Calculated properties

compound, symmetry, system, method, remark, volume [Å³/atom], expt.
cubic double perovskite Sr2GaSbO6, -, -, DFT-r2SCAN, -, 12.2, -
monoclinic SiAs, -, -, r2SCAN+rVV10, -, 22.9, -
Sc4PdAg3, P4/mmm, -, DFT-r2SCAN, -, 19.4, -
cobalt manganese oxide (Co3MnO8), "R-3m, #166", -, r2SCAN+U+rVV10, -, 10.1, -
BaLa4Cu4FeO13, P4/m, -, r2SCAN+U, -, 12.6, -
BaSn0.095Ti0.905O3, "Pm-3m, #221", random-alloy phase, DFT-r2SCAN, "The cell didn't keep the structure that is given, since the atoms of one kind of site moved 0.12 Å together, so its values are those of a distorted form", 13.1, -
Sr4Hf1.429Ti1.571O10, "I4/mmm, #139", random-alloy phase, DFT-r2SCAN, -, 13.5, -
Ba3(BO3)As, P63/mmc, -, DFT-r2SCAN, -, 23.1, volume 22.50 Å³/atom (diffraction)
LuScS2Cl2, "Pmm2, #25", -, r2SCAN+rVV10, -, 24.1, -
MnPt3O6, Cmmm, -, DFT-r2SCAN, -, 11.4, -
Ir0.746Al0.254, Fm-3m, random alloy, DFT-r2SCAN, -, 14.1, -
Y0.125Sc0.875AlO3, "Pnma, #62", random-alloy phase, DFT-r2SCAN, -, 9.4, -
LuCo0.75V0.25O3, "Pnma, #62", random-alloy phase, r2SCAN+U, -, 10.3, -
NiFeGeO4, "Fd-3m, #227", random-alloy phase, r2SCAN+U, -, 10.3, -
Zr1.5Ta1.5AlC2, "P63/mmc, #194", random-alloy phase, DFT-r2SCAN, -, 14.5, -
Zn0.867Sn0.133O, P63mc, random alloy, DFT-r2SCAN, "The cell didn't keep the structure that is given, since its atoms moved up to 1.2 Å from their sites, so its values are those of a distorted form", 12.5, -
InGeIBr4, "C2/m, #12", -, r2SCAN+rVV10, -, 37.8, -
Cu2ZnGe0.875Sn0.125S4, "I-42m, #121", random-alloy phase, DFT-r2SCAN, -, 18.7, -
VAl2.25Pt0.75, I4/mmm, random alloy, DFT-r2SCAN, -, 14.7, -
gallium telluride (Ga2Te5), "I4/m, #87", -, r2SCAN+rVV10, -, 31.4, -
titanium aluminum carbide (Ti4AlC3), "P63/mmc, #194", -, DFT-r2SCAN, -, 12.1, -
Ba3Si2As4, C2/c, -, r2SCAN+rVV10, -, 30.2, volume 30.00 Å³/atom (diffraction)
Pt0.746Fe0.254, "Fm-3m, #225", random-alloy phase, DFT-r2SCAN, -, 14.7, -
scandium cobalt phosphide (Sc2Co12P7), "P-6, #174", -, DFT-r2SCAN, -, 11.3, -
Y3Ir intermetallic, "Pnma, #62", -, DFT-r2SCAN, -, 27.2, -
AgRh0.5In0.5O2, "R-3m, #166", random-alloy phase, DFT-r2SCAN, -, 13.7, -
barium yttrium nickel oxide (BaY2NiO5), "Immm, #71", -, r2SCAN+U, -, 13.7, volume 13.65 Å³/atom (diffraction)
Zn0.5Mg0.5V2O6, "C2/m, #12", random-alloy phase, DFT-r2SCAN, -, 11.2, -
rock-salt LaP, "Fm-3m, #225", -, r2SCAN+rVV10, -, 27.7, volume 27.18 Å³/atom (diffraction)
AgZn2AlS4, I-42m, -, DFT-r2SCAN, -, 20.4, -
SrCa2Ni intermetallic, "Cmcm, #63", -, r2SCAN+rVV10, -, 32.4, -
ZrV0.5Zn1.5, "Fd-3m, #227", random-alloy phase, DFT-r2SCAN, -, 16.8, -